First-principles data

## cubic ZrO2
r2SCAN meta-GGA results
volume: 11.0 Å³ per atom
experiment: volume = 10.99 Å³/atom (diffraction)

## Pd3NiSi4 in R3
DFT (PBEsol) results
density of states within about 0.2 eV of the Fermi level: 0.348 states/eV per atom

## Co3Ni3Cd2N2 in Pmmm, uniaxially strained by +1.5% along [100]
PET-OMat-S (machine-learned potential) results
volume: 11.5 Å³ per atom

## Ba2FeTaO6 in P4/mmm, FM
DFT (PBE) results
lattice constant a: 4.035 Å
lattice constant c: 8.536 Å
density: 7.258 g/cm³
mean distance to the nearest neighbour: 2.164 Å